Computed values

Task: estimate the DFT-PBE result for rock-salt scandium mononitride.
Answer: atomic volume 12 Å^3/atom
In experiments on it, the volume is 10.94 Å³/atom (diffraction).

Q: What does DFT-PBEsol give for Ni6PGaSn (P-6)?
A: The formation energy is -0.4 eV/atom.

Q: What does DFT-PBE give for a neutral vacant Si site (site 2 of 2) in HfSnSi2O8 (No. 119) (36-atom cell)?
A: The computed maximum gap around the Fermi energy is 1.734 eV and the computed HOMO-LUMO gap is 0.000 eV.

Task: estimate the PET-MAD-S 1.6 (machine-learned potential) result for a neutral vacant S site (next to 2 Sn and 1 Ti) in TiSn3S4Se4 (No. 12) (24-atom cell, from the pure elements) (remark: doubtful).
Answer: formation energy 1.7 eV

Task: estimate the PET-OMat-S (machine-learned potential) result for a neutral C interstitial in TiNb4CN4 (C2/m) (30-atom cell, from the pure elements).
Answer: formation energy 3.9 eV

Q: What does optB86b-vdW give for Li2ZnSi3 (No. 156) (remark: doubtful: it includes the strain energy of another functional's geometry)?
A: The formation energy is -0.1 eV/atom.

Task: estimate the DFT-PBEsol result for the (100) surface of FeB-type HfSi (Pnma) (3.4 Å film).
Answer: ⟨dNN⟩ 2.526 Å, extent of the slab's atomic coordinates along the surface normal 1.929 Å and minimum nearest-neighbour distance 2.459 Å

Task: estimate the DFT (LDA) result for the (11-20) surface plane of HfTaN2 (No. 187) (6.0 Å film).
Answer: E_vac − EF 3.8 eV

Task: estimate the DFT-PBEsol result for the (001) surface plane of Fe4Co (No. 139) (14.1 Å film).
Answer: γ_surf 3.1 J/m^2

Q: What does PET-OMAD-S (machine-learned potential) give for Y substituting for Lu in fluorite-type LuH2 (Fm-3m) (1 in 8)?
A: The ΔE_sub is -0.5 eV.

Q: What does DFT-PBEsol give for WVO4 (No. 4)?
A: The density of states N(E) averaged over approximately EF ± 0.4 eV is 0.435 states/eV per atom.

Q: What does rSCAN give for the (110) surface of zinc-blende MgSe (F-43m) (10.5 Å film)?
A: The electron affinity is 3.2 eV.

Task: estimate the DFT-PBE result for Si4GeSn3 (No. 25).
Answer: atomic volume 26 Å^3/atom

Q: What does rev-vdW-DF2 give for rucklidgeite (PbBi2Te4)?
A: The lattice constant a is 4.470 Å, the c is 42.11 Å, the density ρ is 7.764 g cm⁻³, the ⟨dNN⟩ is 3.152 Å and the average interlayer distance d is 14.04 Å.
As measured, it has a = 4.436, c = 41.636 Å (X-ray diffraction) and a density of 7.93 g/cm³ (trigonal, X-ray density).

Task: estimate the DFT-PBE result for W3MoO12 (No. 99).
Answer: formation energy -2.1 eV/atom

Q: What does DFT-PBE give for the (11-20) surface of CoCu (P-6m2) (3.7 Å film)?
A: The density of states N(E) averaged over approximately EF ± 0.2 eV is 1.042 states/eV per atom, the spin polarization near the Fermi level is -66.41 % and the largest single-site spin moment (m_max) is 1.907 μ_B.

Task: estimate the SevenNet-l3i5 (machine-learned potential) result for Sc on the Zr site (site 3 of 3) in Hf3Zr2Sn (No. 25) (1 in 8).
Answer: ΔE_sub 0.0 eV

Q: What does GLLB-SC give for Mg5HgSTe2Se3 (Cm)?
A: The electron band mass is 0.23 m0.

Task: estimate the DFT-r2SCAN result for ZrPtS4 (No. 74).
Answer: atomic volume 22 Å^3/atom

Q: What does DFT-PBEsol give for the (100) surface of Fe5Ni2 (C2/m) (4.1 Å film)?
A: The density of states N(E) averaged over approximately EF ± 0.2 eV is 1.195 states/eV per atom, the spin polarization near the Fermi level is -59.99 % and the largest single-site spin moment (m_max) is 2.724 μ_B.

Q: What does DFT-PBE give for hcp Ag (P63/mmc)?
A: The density of states N(E) averaged over approximately EF ± 0.2 eV is 0.295 states/eV per atom.

Task: estimate the DFT-PBE result for the (010) surface plane of HfMo (No. 65) (7.4 Å film).
Answer: E_vac − EF 4.3 eV

Task: estimate the DFT-PBEsol result for the (010) surface plane of In3GaN4 (No. 8) (5.2 Å film).
Answer: γ_surf 1.5 J/m^2

Task: estimate the vdW-DF-C09 result for As on the S site in Sr3Sc2Cu2O5S2 (No. 139) (1 in 4) (remark: doubtful: it includes the strain energy of another functional's geometry).
Answer: ΔE_sub 2.0 eV

Task: estimate the DFT-PBEsol result for WMoN (No. 10).
Answer: computed bandgap energy 0.0 eV

Task: estimate the PBE+D3(BJ) result for the (11-20) surface plane of GaAl2PAs2 (No. 156) (7.9 Å film).
Answer: VBM depth below vacuum 5.3 eV

Q: What does PW91 give for ZnTe (F-43m)?
A: The atomic volume is 29 Å^3/atom.
In the lab, it shows a volume of 28.22 Å³/atom (diffraction).

Q: What does rev-vdW-DF2 give for Ge2SSe (Pmc21)?
A: The hole effective mass (harmonic mean over directions) is 0.436 m0.

Task: estimate the DFT-PBEsol result for a neutral vacant As site in GaAlNAs (No. 156) (36-atom cell, from the pure elements).
Answer: formation energy 0.1 eV

Task: estimate the PBEsol+U result for RuNbO4 (No. 65).
Answer: density of states N(E) averaged over approximately EF ± 0.4 eV 0.652 states/eV per atom, spin polarization near the Fermi level -8.19 % and largest single-site spin moment (m_max) 0.140 μ_B

Task: estimate the DFT-PBEsol result for the (11-20) surface plane of Hf2CoCuGe2 (No. 160) (6.2 Å film).
Answer: ⟨dNN⟩ 2.440 Å, extent of the slab's atomic coordinates along the surface normal 4.255 Å and minimum nearest-neighbour distance 2.390 Å

Task: estimate the SevenNet-l3i5+D3(BJ) (machine-learned potential) result for a 2D form of antimony(III) selenide (No. 62) (1 layer).
Answer: energy of cleavage 0.6 J/m^2